Calculated properties

rhombohedral cadmium metasilicate [R-3, no. 148] by DD-r²SCANH => theoretical minimum direct band gap 5.279 eV [experimental value: CdSiO3 (P21/c): band gap 5.1 eV (powder, 10 K, synchrotron UV-VUV luminescence excitation edge)]